Simulation summary

* SrMgGe in #62: GW (G₀W₀@r2SCAN) computed lowest direct bandgap 0.416 eV
* strontium tellurate (SrTeO$_4$) in #13, (010) surface plane, 18.1 Å film: HISS computed lowest direct bandgap 4.798 eV
* InSbSTe$_2$ in #6: r2SCAN+D3(BJ)-ATM+SOC computed lowest direct bandgap 0.565 eV
* LiFeN in #31: hybrid DFT (HSE06) (remark: doubtful) computed lowest direct bandgap 0.909 eV
* zinc molybdate (ZnMoO$_4$) in #13: HSEsol computed lowest direct bandgap 3.712 eV [lab value: band gap 3.22 eV (wolframite)]
* HgPb$_2$Br$_4$ in #12: hybrid DFT (HSE06) computed lowest direct bandgap 2.079 eV
* Mo$_2$STe$_3$ in #31, 2D sheet, 2 layers: hybrid DFT (HSE06) computed lowest direct bandgap 1.102 eV
* (010)-oriented CdZnS$_2$ surface in #26, 20.6 Å film: DFT (PBEsol) computed lowest direct bandgap 1.606 eV
* Hf$_3$S$_2$SeTe$_3$ in #146, 2D sheet, 1 layer: HSEsol computed lowest direct bandgap 1.226 eV
* ullmannite-type IrSbSe: GW (G₀W₀@r2SCAN) computed lowest direct bandgap 2.034 eV
* (010)-oriented Ag$_2$In$_2$GeO$_6$ surface in #12, 9.5 Å film: mBEEF computed lowest direct bandgap 0.759 eV
* KAuCl4 in P21/c: r2SCAN-L computed lowest direct bandgap 1.476 eV
* BaPdS$_2$ in #63: HSEsol computed lowest direct bandgap 1.437 eV
* Y$_2$Ge$_3$N$_4$O$_3$ in #113: HSEsol computed lowest direct bandgap 3.952 eV, harmonic mean of the directional hole effective masses 1.746 mₑ
* KPbBi in P63mc: HSE03 computed lowest direct bandgap 0.529 eV
* (001)-oriented Li$_4$SeO$_5$ surface in #15, 3.9 Å film: HSE12s computed lowest direct bandgap 5.315 eV
* rhombohedral KO$_3$I in #160: HSE06@PBE computed lowest direct bandgap 3.494 eV [lab value: KO3I (P1): optical gap 4.02 eV (single crystal, 298 K, optical absorption edge)]
* (11-20)-oriented SrSn$_2$As$_2$ surface in #166, 6.3 Å film: hybrid DFT (HSE06) computed lowest direct bandgap 1.214 eV
* SnHgSe2 in R3m, sheet, 1 layer: hybrid DFT (HSE06) computed lowest direct bandgap 0.885 eV
* In$_2$Ga$_3$P$_4$As in #44: hybrid DFT (HSE06) computed lowest direct bandgap 1.772 eV
* HgHI in P1: HSE06+D3 computed lowest direct bandgap 2.412 eV
* δ-gallium selenide in #186, 2D sheet, 2 layers: HSE06@PBE computed lowest direct bandgap 2.382 eV [lab value: GaSe (P63mc): band gap 2.3 eV (film, 3 layers, 77 K, scanning tunnelling spectroscopy)]
* B4PAs2Sb in Cm, (010) surface, 8.5 Å film: HISS+SOC computed lowest direct bandgap 1.796 eV
* (11-20)-oriented CdZn$_2$S$_2$Te surface in #156, 4.1 Å film: DFT (PBEsol) computed lowest direct bandgap 2.317 eV
* (11-20)-oriented SrSn$_2$Te$_3$ surface in #164, 4.5 Å film: DFT (PBEsol) computed lowest direct bandgap 1.727 eV
* ZnInNO in #29: SOGGA (remark: doubtful: the gap is so narrow that the bands may be crossed or inverted) computed lowest direct bandgap 0.088 eV
* (110)-oriented Fr$_2$NiCl$_6$ surface in #225, 7.3 Å film: hybrid DFT (HSE06) computed lowest direct bandgap 2.239 eV
* CsCaSbCl6 in P312, (11-20) surface, 14.0 Å film: DFT (PBEsol) computed lowest direct bandgap 3.253 eV
* MgZn$_3$Te$_4$, thin film exposing the (11-20) face, about 11 Å thick, with S for the outermost Te: HISS computed lowest direct bandgap 3.293 eV
* Fr$_4$TlBr$_5$ in #79: DFT (PBEsol) computed lowest direct bandgap 3.869 eV
* CaTlTeI in R3m, sheet, 2 layers: DFT-LDA computed lowest direct bandgap 0.994 eV
* ScSbSe$_2$Te in #8: N12 computed lowest direct bandgap 0.557 eV